As2NbNi [Pnma, #62] was studied in r2SCAN, from the optical spectrum, where its Drude plasma frequency equals 2.70 eV. Mg3Ga2S6 [R3] was studied in r2SCAN+rVV10, where its mean atomic volume equals 22.7 Å³ per atom. Within hybrid DFT (HSE06), KLaTe2 [R-3m, #166] is found to have a calculated band gap of 2.25 eV. Within hybrid DFT (HSE06), Cd4STe3 [R3m, #160] is found to have a calculated band gap of 1.06 eV. Within DFT (r2SCAN), In8Li2Mg [P4/mmm, #123] is found to have an E_f of -0.15 eV per atom. CSb3Th5(11-20) surface [P63/mcm, #193] was studied in DFT (r2SCAN), where its electron work function equals 3.65 eV. Within DFT (r2SCAN), B6Ir9Y2 [P6/mmm, #191] is found to have an incompressibility of 257 GPa. Measurements on ThGeO4 (I41/amd) find a volume of 14.24 Å³/atom (diffraction). ThGeO4 [I41/a] was studied in r2SCAN+rVV10, where its mean atomic volume equals 12.7 Å³ per atom. Within hybrid DFT (HSE06), sodium ozonide [Imm2, #44] is found to have a calculated band gap of 3.33 eV. CaNaP [P-62m, #189] was studied in r2SCAN0, where its E_f equals -0.99 eV per atom. InN4SbZn2 [Pmn21, #31] was studied in hybrid DFT (HSE06), where its E_f equals 0.09 eV per atom. FeMgMnO6Ta [R3, #146] was studied in r2SCAN+U, where its incompressibility equals 180 GPa. Within r2SCAN+rVV10, Ba2La2Se5 [Cmcm, #63] is found to have an E_f of -2.33 eV per atom. In the lab, SnS2 (P-3m1) shows a formation enthalpy of -150 kJ/mol (298 K, thermochemical tables). Within r2SCAN+rVV10, stannic sulfide [R-3m, #166] is found to have an E_f of -0.52 eV per atom. Within r2SCAN+rVV10, averaged at 300 K, GeInTe3 [P-31m, #162] is found to have a direction-averaged hole mass of 0.50 mₑ. Within G₀W₀@r2SCAN, with spin-orbit coupling where it matters, averaged at 300 K, over all directions, silicon(II) sulfide [Cmc21, #36] is found to have an average electron effective mass me* from G0W0 of 0.361 mₑ. Within DFT (r2SCAN), Pb2PtO6 [Pnnm] is found to have an incompressibility of 144 GPa. Within DFT (r2SCAN), CGaNb3 [Cmcm, #63] is found to have a relative width of the superconducting gap distribution on the Fermi surface (r2SCAN functional) of 62 %, a r2SCAN superconducting coherence length in the clean limit of 193 nm, a r2SCAN London penetration depth λL in the clean limit of 73 nm, an electron–phonon coupling constant times mean square phonon energy in r2SCAN of 441 meV² and a logarithmically averaged phonon energy ħω_log of 20.7 meV. Within DFT (r2SCAN), Sr2Zn2Al [Immm] is found to have a width of the hyperbolic energy window of 0.00 eV, a C* (CIE L*C*h) of 9, a L* of 84, an a* (+ red, − green) of -3, a colour coordinate b* of 8 and a lowest principal plasma energy of 2.67 eV. Within phonons at Γ and the response to a field (r2SCAN), AsBi3Mo2O12 [P1, #1] is found to have a DC dielectric constant specified in the AMSET settings of 26.1 and an effective polar-optical-phonon (POP) energy of 44 meV. Within AMSET (on r2SCAN's bands), Bi2PbSe4 [R-3m, #166] is found to have a μn (photodiode) of 491.9 cm² V⁻¹ s⁻¹ and a mobility μp of holes in the photodiode material of 134.1 cm² V⁻¹ s⁻¹. Within DFT (r2SCAN), MnZn8 [I4/mmm] is found to have an E_f of -0.02 eV per atom. Within DFT (r2SCAN), CuIn3Se5(041) surface [C2221, #20] is found to have a surface energy of 0.37 J/m^2. Within r2SCAN's bands fitted to HSE06's (with spin-orbit coupling), orthorhombic distrontium germanide is found to have an energy gap Eg of the band structure used, at the HSE06+SOC level of 0.77 eV. silver pyrotungstate [P-1, #2] was studied in DFT (r2SCAN), where its modulus of rigidity equals 24 GPa and its elastic modulus (E) equals 65 GPa. Bi2CaZn [P4/nmm, #129] was studied in r2SCAN, from the optical spectrum, where its Drude plasma frequency equals 4.78 eV. Cu8Si(301) surface [I4/mmm, #139] was studied in DFT (r2SCAN), where its surface energy equals 1.46 J/m^2. Ni2MnTi3(AsO4)6 [R3] was studied in r2SCAN+U, where its incompressibility equals 109 GPa. Within anisotropic Eliashberg theory in r2SCAN, GeSiTi2 [P21/m, #11] is found to have an anisotropic Eliashberg Tc (r2SCAN, with any spin-orbit correction) of 0.0 K. Within anisotropic Eliashberg theory in r2SCAN, N4Ti3Zr [Pm-3m, #221] is found to have an anisotropic Eliashberg Tc (r2SCAN, with any spin-orbit correction) of 15.4 K. KO8P2Ta(001) surface [P21/c, #14] was studied in DFT (r2SCAN), where its surface energy equals 0.34 J/m^2. Within DFT (r2SCAN), Ni2Sc3Zn9 [Immm, #71] is found to have a modulus of rigidity of 31 GPa and an elastic modulus (E) of 84 GPa.